Task: estimate the DFT-PBE result for strontium niobium titanium oxide (Sr2NbTiO6) [P4/mmm] (shear strain of +2.25% between the [110] and [001] directions).
Answer: computed band gap 0.00 eV

Task: estimate the WC result for Ge3C [P3m1].
Answer: computed band gap 0.00 eV

Task: estimate the HSE06@PBE result for ordered WS0.5Se1.5 [P3m1].
Answer: computed band gap 1.23 eV

Task: estimate the PBE0@PBE result for Na2BiSbO6 [R3] (+0.5% biaxial strain in the (0001) plane).
Answer: computed band gap 3.82 eV

Q: What does DFT-PBEsol give for half-Heusler TiPtSn [F-43m] (biaxial ε∥ = +3%, (001) plane)?
A: The computed band gap is 0.64 eV.

Q: What does DFT-PBE give for a 2D sheet of Al6Se5S?
A: The computed band gap is 1.96 eV.

Task: estimate the hybrid DFT (HSE06) result for LiO (lithium peroxide) [P4_2/mmc].
Answer: computed band gap 0.00 eV
Experiment gives LiO (P63/mmc) an optical gap of 3.0 eV (powder, 295 K, UV/Vis diffuse reflectance).

Task: estimate the PBE0@PBE result for cesium gold oxide (CsAuO) [Cmcm].
Answer: computed band gap 3.14 eV

Task: estimate the WC result for hexagonal iron germanide (ferromagnetic configuration).
Answer: computed band gap 0.00 eV
As measured, FeGe (hexagonal kagome (CoSn type), P6/mmm) has a band gap of 0 eV (metallic, no gap).

Q: What does DFT-PBE give for K2MgZrO4 [F-43m]?
A: The computed band gap is 1.99 eV.

Q: What does DFT-PBE give for the Sn-Bi compound Sn3Bi2 [Pn-3m]?
A: The computed band gap is 0.00 eV.

Q: What does HSE06@PBE give for Rb4GeS4 [P-43m] (biaxial ε∥ = -1.5%, (001) plane)?
A: The computed band gap is 3.44 eV.

Q: What does DFT-PBEsol give for Fe4STe3 [Pmm2]?
A: The computed band gap is 0.00 eV.

Task: estimate the HSE06@PBE result for CsInPb2F6 [R3].
Answer: computed band gap 4.53 eV

Task: estimate the DFT-PBE result for hafnium molybdenum titanium oxide (HfMoTi2O8) [Cmm2].
Answer: computed band gap 0.00 eV

Q: What does HSE06@PBE give for Ga8Te2Se3S3 [Cm]?
A: The computed band gap is 1.60 eV.

Q: What does DFT-PBE give for wurtzite GaAs [P63mc] (remark: doubtful: the gap is so narrow that the bands may be crossed or inverted)?
A: The computed band gap is 0.09 eV.
Experimentally, GaAs (phase not stated) has a band gap of 1.4 eV (cesiated surface).

Task: estimate the GW (G0W0@PBE) result for calcium zinc oxide (CaZnO2) [P3m1].
Answer: computed band gap 3.00 eV

Task: estimate the HSE06@PBE result for aluminum tin oxide (Al2Sn2O7) [C2/m].
Answer: computed band gap 3.47 eV

Q: What does HSE06@PBE give for SnO2 (tin dioxide) [Pna2_1]?
A: The computed band gap is 3.70 eV.
As measured, SnO2 (phase not stated) has a band gap of 3.5 eV (before swift heavy ion irradiation).

Q: What does revPBE give for lithium lead oxide (Li2PbO2) [C2/c]?
A: The computed band gap is 2.46 eV.

Q: What does hybrid DFT (HSE06) give for a 2D sheet of GeBiSbTe4 (-1% equibiaxial in-plane strain)?
A: The computed band gap is 0.65 eV.

Task: estimate the DFT-PBE result for GaAl2Sb3 [P3m1].
Answer: computed band gap 0.56 eV

Task: estimate the WC result for tungsten molybdenum chromium nitride (W2MoCrN4) [P-3m1] (uniaxial strain ∥ [11-20]: +1.5%, transverse dimensions constant) (remark: doubtful).
Answer: computed band gap 0.00 eV